DFT results

trigonal HfN$_3$NbZr in P3m1, (10-10) plane strained biaxially by +1.2%
functional: GGA-PBE
calculated band gap: 0.00 eV

trigonal BeCdClN in P3m1, at p = 5 GPa
functional: HSE
calculated band gap: 1.56 eV

cubic Cd$_2$Zr in Fd-3m
functional: PW91
calculated band gap: 0.00 eV

rhombohedral Bi$_2$S$_3$ (bismuth trisulfide) in R-3m
functional: GW (G₀W₀@PBEsol)
calculated band gap: 0.89 eV
measured: Bi2S3 (orthorhombic, Pnma): band gap = 1.3 eV

monoclinic GeO$_6$Si$_2$ in C2
functional: GW (G₀W₀@PBE)
calculated band gap: 7.66 eV

rhombohedral CdMg$_4$Te$_5$ in R3m
functional: HSE
calculated band gap: 2.38 eV

trigonal PbSb$_2$O$_6$ (lead metaantimonate) in P-31m, (11-20)-plane biaxial strain: +1.5%, cell clamped out of plane
functional: r2SCAN0
remark: doubtful: the step to a band edge, which was taken from another method's bands, may not hold here
calculated band gap: 4.22 eV
measured: PbSb2O6 (P-31m): optical gap = 3.54 eV (taking the edge as indirect, at an unstated temperature, by diffuse reflectance, on a powder)

tetragonal Co$_6$NbTa in P4/mmm, +1.5% [001] uniaxial strain
functional: GGA-PBEsol
calculated band gap: 0.00 eV

YSc3InN5 in Cm, -1% biaxial strain in the (010) plane
functional: GGA-PBEsol
calculated band gap: 0.63 eV

hexagonal Se$_4$TaW in P-6m2, +2% [11-20] uniaxial strain
functional: PBE+D3(BJ)
calculated band gap: 0.00 eV

HfSSe, 2D form
functional: LDA
calculated band gap: 0.58 eV

S$_5$Se$_3$Sn$_4$, 2D form
functional: SCAN
calculated band gap: 1.34 eV

hexagonal MoTe$_4$W in P-6m2
functional: PBE+SOC
calculated band gap: 0.48 eV

orthorhombic S$_3$SeTeZn$_5$ in Imm2, (001) plane strained biaxially by -0.5%
functional: r²SCAN
calculated band gap: 1.60 eV

tetragonal Cd$_2$SeTe in P-4m2
functional: GW (G₀W₀@PBEsol)
calculated band gap: 1.03 eV

cubic Na$_3$AsS$_4$ (sodium tetrathioarsenate) in I-43m
functional: GGA-PBEsol
calculated band gap: 1.35 eV